Task: estimate the HSEsol result for In31Sn8SbS32 (R3).
Answer: volume 26.4 Å³ per atom

Q: What does r2SCAN+rVV10 give for Ca2LaRh2O7 (Cmc21)?
A: The volume is 12.4 Å³ per atom.

Q: What does DFT-r2SCAN give for NaCl-type PaAs?
A: The volume is 24.2 Å³ per atom.

Task: estimate the DFT-r2SCAN result for TlAlAs2 (I-42d).
Answer: volume 26.3 Å³ per atom

Task: estimate the DFT-r2SCAN result for Si2P3H (Cmc21).
Answer: volume 18.1 Å³ per atom

Task: estimate the DFT-r2SCAN result for Hf3TaMo4C8 (P2/m).
Answer: volume 11.1 Å³ per atom

Q: What does r2SCAN+rVV10 give for CuAlS2 (Pna21)?
A: The volume is 18.2 Å³ per atom.
In experiments on CuAlS2 (I-42d), the volume is 18.38 Å³/atom (diffraction).

Q: What does DFT-r2SCAN give for C54 TiGe2 (Fddd)?
A: The volume is 15.8 Å³ per atom.
In experiments on it, the volume is 15.97 Å³/atom (diffraction).

Q: What does DFT-r2SCAN give for GdY2Sc3O6(O2)3 (Cm)?
A: The volume is 11.8 Å³ per atom.

Task: estimate the r2SCAN+U result for Na3Dy4BiCu24O32 (Im-3).
Answer: volume 10.8 Å³ per atom

Task: estimate the DFT-r2SCAN result for CsTa2O5F (I-4m2).
Answer: volume 16.2 Å³ per atom

Q: What does r2SCAN+rVV10 give for Na3TaSe4 (P-421c)?
A: The volume is 25.4 Å³ per atom.

Q: What does DFT-r2SCAN give for ScHfTiC2 (P-3m1)?
A: The volume is 14.3 Å³ per atom.

Q: What does DFT-r2SCAN give for Hf3Zr7TlC9Sb (P3m1)?
A: The volume is 14.7 Å³ per atom.

Q: What does HSE06+D3 give for CuHgTeBr (Pmma)?
A: The volume is 27.2 Å³ per atom.

Q: What does DFT-r2SCAN give for Cd3(CO3)(SeO3)(OH)2 (Pnma)?
A: The volume is 11.9 Å³ per atom.
Experimentally, it has a volume of 11.92 Å³/atom (diffraction).

Q: What does r2SCAN+rVV10 give for Cs2NaGdH6 (Fm-3m)?
A: The volume is 19.5 Å³ per atom.

Task: estimate the r2SCAN+rVV10 result for NiMnFeNbO6 (R3).
Answer: volume 10.6 Å³ per atom

Task: estimate the DFT-r2SCAN result for Sc37Si30S7 (Immm).
Answer: volume 18.2 Å³ per atom

Q: What does DFT-PBEsol give for Sr2HfGeO6 (I41/amd)?
A: The volume is 12.4 Å³ per atom.

Task: estimate the DFT-r2SCAN result for Nb (P6/mmm).
Answer: volume 18.6 Å³ per atom
As measured, Nb (Im-3m) has a volume of 18.56 Å³/atom (diffraction).

Task: estimate the DFT-r2SCAN result for W2B (I4/mcm).
Answer: volume 12.3 Å³ per atom
Experiment gives it a volume of 12.26 Å³/atom (diffraction).

Q: What does DFT-r2SCAN give for Li2TaAl (F-43m)?
A: The volume is 15.7 Å³ per atom.

Q: What does DFT-HSE06 give for CdAs2 (I4122)?
A: The volume is 25.5 Å³ per atom.